[HISS] AsCu4KS4 (space group P2_1, No. 4), structure from r2SCAN relaxation: calculated band gap = 2.63 eV
[LC-ωPBE] LuNaS2 (space group R-3m, No. 166), structure from r2SCAN relaxation: calculated band gap = 8.07 eV
[GGA-PBEsol] Ba4Cl2Ge3S9 (space group P6_3, No. 173): calculated band gap = 2.51 eV [expt.: band gap = 2.91 eV (hexagonal)]
[BEEF-vdW] CsO8Te3Y (space group R-3, No. 148): calculated band gap = 3.52 eV
[G0W0 from r²SCAN] chalcopyrite LiGaTe2 (space group I-42d), on the r2SCAN+rVV10 structure: calculated band gap = 2.96 eV [expt.: band gap = 2.31 eV (chalcopyrite)]
[optB88-vdW] skutterudite As3Co (space group Im-3, No. 204): calculated band gap = 0.00 eV [expt.: band gap = 0.25 eV (thermal gap, approximate)]
[PBE0] NaSmP2S6 (space group P21/c) (remark: 4f levels left out): calculated band gap = 4.57 eV
[HISS] Eu3In2P4 (space group Pnnm, No. 58), at the r2SCAN+rVV10 geometry: calculated band gap = 0.59 eV [expt.: band gap = 0.5 eV (approximate, from Eg/2kT fit over 130-300 K, resistivity vs temperature)]
[GGA-PBEsol] Pb3BiV3O12 (space group Cc): calculated band gap = 2.52 eV
[HSE] CuP2 (space group P21/c): calculated band gap = 1.53 eV [expt.: band gap = 1.55 eV (optical absorption edge at room temperature)]
[revPBE+D3] CsLu7Se11 (space group Cmce, No. 64): calculated band gap = 1.36 eV
[an optimally tuned hybrid with spin-orbit coupling] B1 SrTe, at the r2SCAN+rVV10 geometry: calculated band gap = 2.84 eV [expt.: smallest direct gap = 3.6 eV (optical spectroscopy)]
[GGA-PBE] Cu2O2Pb (space group C2/c, No. 15): calculated band gap = 0.66 eV [expt.: band gap = 1.7 eV (powder, optical measurement)]
[DD-RSH-CAM with spin-orbit coupling] rhombohedral I3Sb, at the r2SCAN+rVV10 geometry: calculated band gap = 2.51 eV [expt.: band gap = 2.3 eV]
[HSE06+D3] Ba3Cr2O8 (space group R-3m): calculated band gap = 2.17 eV
[G0W0 from r²SCAN] matlockite-type BiIO, at the r2SCAN+rVV10 geometry: calculated band gap = 2.79 eV [expt.: band gap = 1.89 eV (matlockite (PbFCl type), single crystal, indirect)]
[r²SCAN0] Te2W (space group Pmn2_1, No. 31): calculated band gap = 0.00 eV [expt.: Te2W (1T' monolayer, Pmn21): band gap = 0.06 eV (monolayer, film, ARPES)]
[an optimally tuned hybrid with spin-orbit coupling] zircon-type O4PY, structure from r2SCAN relaxation: calculated band gap = 9.47 eV [expt.: optical gap = 8.55 eV (powder, 7 K, exciton peak in VUV luminescence excitation spectrum)]
[G0W0 from r²SCAN, plus r²SCAN's shift by spin-orbit coupling] monoclinic O3W (space group P2_1/c, No. 14), structure from r2SCAN relaxation: calculated band gap = 3.05 eV [expt.: band gap = 2.6 eV (n-type)]
[G0W0 from r²SCAN] N8Si5Sr2 (space group Pmn2_1, No. 31), structure from r2SCAN relaxation: calculated band gap = 5.07 eV [expt.: band gap = 4.68 eV (orthorhombic, powder, diffuse reflection spectroscopy)]
[GGA-PBEsol] α-As2BaZn2 (space group Pnma, No. 62): calculated band gap = 0.12 eV [expt.: As2BaZn2 (tetragonal ThCr2Si2-type (beta), I4/mmm): band gap = 0.23 eV (ceramic, four-probe dc conductivity)]
[HSEsol] Tl2Cd2(SO4)3 (space group P213): calculated band gap = 5.99 eV
[G0W0 from r²SCAN] tetragonal InTe2Tl, at the r2SCAN+rVV10 geometry: calculated band gap = 1.19 eV [expt.: band gap = 0.86 eV (indirect)]
[DD-r²SCANH] CaO, structure from r2SCAN relaxation: calculated band gap = 6.73 eV [expt.: band gap = 6.9 eV (direct, optical)]